DFT results

With SCAN, we obtain for the (111) surface of diamond cubic Si in Fd-3m (18.8 Å film, hydrogen-capped) an ionisation energy of 4.9 eV.
Calculations on the (110) surface of zinc-blende GaP in F-43m (7.8 Å film) with DFT-PBE yield an ionisation energy of 5.4 eV. In the lab, it shows an ionisation energy of 6.01 eV ((110) face).